DFT results

DFT-PBEsol run on La₂Pd₄In₃Si in P4̄m2 finished: atomic volume = 21.3 A^3/atom
DFT-r2SCAN run on chalcopyrite AgGaSe2 in I-42d finished: atomic volume = 24.9 A^3/atom; vs experiment: volume 24.42 Å³/atom (diffraction)